Computed values

Crystal  Symmetry  System  Functional  Remark  Maximum zone-center phonon frequency (no LO-TO splitting) [cm^-1]  measured
Na2KVF6  Fm-3m  -  SevenNet-0 (machine-learned potential)  without LO-TO splitting  535  -
2H-gallium(II) sulfide  -  ε$_{biax}$ = +4.5% in the (0001) plane, all other strains zero  DFT-LDA  without LO-TO splitting  337  unstrained GaS (hexagonal layered, P63/mmc): highest zone-centre phonon = 360 cm⁻¹ (300 K, Raman spectroscopy)
ordered Sn$_{0.5}$Ge$_{0.5}$O$_{2}$  I$\bar{4}$m2  +1.2% axial strain in the [001] direction  rigid-ion Morse (force field)  without LO-TO splitting  840  -
fluorite-type CuAl$_{2}$  -  ε$_{biax}$ = -2% in the (001) plane  r2SCAN meta-GGA  without LO-TO splitting  317  -
Zn$_{2}$Cd$_{4}$S$_{5}$Te  P3m1  -  GGA-PBE  without LO-TO splitting  310  -
BaCaSb4O12  P-31m  -  MACE-MPA-0+D3(BJ) (machine-learned potential)  without LO-TO splitting  656  -
CuPt-ordered In$_{0.5}$Ga$_{0.5}$Sb  R3m  -  CHGNet 0.3.0 (machine-learned potential)  without LO-TO splitting  146  -
Au$_{2}$NaN  P4/mmm  -  RPBE  without LO-TO splitting  406  -
hexagonal diamond Si  P63/mmc  -  LAK  without LO-TO splitting  521  highest zone-centre phonon = 516 cm⁻¹ (4-layer polytype, powder, Raman at room temperature)
scandium tantalate  Cmmm  ε$_{biax}$ = -1% in the (100) plane  GGA-PBEsol  without LO-TO splitting  824  -
Ni$_{6}$SbSe$_{2}$  I4mm  -  PET-OMat-S (machine-learned potential)  without LO-TO splitting  284  -
Sn6C5  C2/m  -  PBE+D3  without LO-TO splitting  466  -
cubic tin(II) telluride  -  -  GGA-PBEsol  without LO-TO splitting  38  zone-centre TO phonon = 3.2 meV (rock salt, 4 K)
WO3  Pm-3m  +2% uniaxial strain along [001]  rev-vdW-DF2  without LO-TO splitting  569  -
LiInTe2  R3m  -  GGA-PBE  without LO-TO splitting  361  -
zinc silicon phosphide  P3m1  -  GGA-PBE  without LO-TO splitting  493  ZnSiP2 (I-42d): highest zone-centre phonon = 494 cm⁻¹ (optical phonon spectroscopy)
half-Heusler PtScSb  -  -  GGA-PBE  without LO-TO splitting  217  -
2H-tin(IV) sulfide  -  sheared by +1.5% between the [11$\bar{2}$0] and [0001] axes  MACE-MPA-0+D3(BJ) (machine-learned potential)  without LO-TO splitting  320  unstrained SnS2 (P-3m1): highest zone-centre phonon = 339 cm⁻¹ (single crystal, room-temperature far-infrared reflectivity)
B2 silver(I) fluoride  -  ε$_{biax}$ = +2% in the (001) plane, all other strains zero  PET-OMat-S (machine-learned potential)  without LO-TO splitting  97  unstrained AgF (Fm-3m): zone-centre TO phonon = 176 cm⁻¹ (low temperature)
potassium niobium oxide  P4mm  -  r2SCAN meta-GGA  without LO-TO splitting  618  KNbO3 (orthorhombic perovskite, Amm2): highest zone-centre phonon = 602 cm⁻¹ (ceramic, 300 K, Raman scattering)
TaScBa$_{2}$O$_{6}$  Pmm2  -  MACE-MPA-0 (machine-learned potential)  without LO-TO splitting  734  -
aluminium chloride  -  nanosheet, under an in-plane biaxial strain of -2%  GGA-PBEsol  without LO-TO splitting  503  -
CrLaKO$_{4}$  I4mm  -  MACE-MPA-0 (machine-learned potential)  without LO-TO splitting  520  -
Ga$_{2}$O$_{2}$Se  I4/mmm  -  MACE-MPA-0 (machine-learned potential)  without LO-TO splitting  651  -